DFT results

rhombohedral In₅PSb₄ in R3m, No. 160 by PBEsol → B0 46 GPa
orthorhombic NbPd intermetallic in Pmma, No. 51 by LDA → heat of formation -0.33 eV per atom
rhombohedral aluminum gallium nitride (AlGaN₂) in R3m, No. 160 by PET-MAD-S 1.6 (machine-learned potential) → lowest Γ-point phonon frequency excluding acoustic modes (imaginary reported as negative) 118.2 cm^-1
Cu2ZnPbS4 in I-42m by HSE06 → volume per atom 20.8 Å^3/atom
Ag3SbS2TeSe in P1 by PBEsol+D3(BJ) → calculated band gap Eg 0.00 eV
tetragonal Au₂MnGeS₄ in I4̄, No. 82 by r2SCAN+rVV10 → volume per atom 21.3 Å^3/atom
rhombohedral strontium tin oxide in R3̄, No. 148 by optB88-vdW → volume per atom 15.0 Å^3/atom [experimental value: SrSnO3 (Pnma): volume = 13.07 Å³/atom (diffraction)]
IrCu4Al5 in P4/m by LDA → DOS within ~0.2 eV of EF 0.240 states/eV per atom
cubic CaPdAg₄ intermetallic in F4̄3m, No. 216, biaxially strained by +0.5% in the (111) plane by SevenNet-l3i5 (machine-learned potential) → volume per atom 19.9 Å^3/atom
cubic nickel monoaluminide in P2₁3, No. 198 by PET-OMAD-S (machine-learned potential) → isotropic aggregate VP 6.598 km s⁻¹, polycrystalline transverse sound velocity 3.640 km s⁻¹, Debye temperature from elastic constants 527.5 K
Pb4CdTe5 in R-3m by r2SCAN → volume per atom 33.4 Å^3/atom
rhombohedral Hg₄STe₃ in R3m, No. 160 by HSEsol → volume per atom 31.6 Å^3/atom
monoclinic Pd₁₀ZnIn intermetallic in C2/m, No. 12 by PBEsol → heat of formation -0.27 eV per atom
tetragonal WMoPt₂ intermetallic in P4/mmm, No. 123 by SCAN → calculated band gap Eg 0.00 eV
trigonal Al₆P₂As₃Sb in P3m1, No. 156 by r2SCAN+D3(BJ) (remark: doubtful: it includes the strain energy of another functional's geometry) → heat of formation -0.54 eV per atom
cubic CaMgZnAl intermetallic in F4̄3m, No. 216 by WC → DOS within ~0.2 eV of EF 0.315 states/eV per atom, average vF 9.134 10⁵ m/s